First-principles data

## orthorhombic antimony triselenide (Sb2Se3) [Pnma]
PBE+D3(BJ) results
unit-cell edge length a: 11.68 angstrom
b lattice parameter: 3.990 angstrom
unit-cell parameter c: 11.31 angstrom
calculated density: 6.056 g/cc
mean nearest-neighbor separation: 2.692 angstrom
average spacing between neighboring layers: 5.838 angstrom
measured: a = 11.781, b = 3.977, c = 11.631 Å (powder X-ray diffraction, on the paper's own axes), density = 5.81 g/cm³ (orthorhombic)

## rhombohedral bismuth(III) telluride (Bi2Te3) [R-3m]
LDA (VWN) results
theoretical VBM–CBM gap: 0.2 eV
measured: band gap = 0.15 eV (300 K)

## HfSnO4 [P21/c], (010) surface, 7.2 Å film
DFT (PBEsol) results
theoretical E_g^dir: 2.350 eV

## orthorhombic C3 Ge1 Pb3 Sn1 [Pmm2]
r2SCAN+rVV10 results
remark: doubtful: it includes the strain energy of another functional's geometry
formation energy per atom: 1.1 eV/atom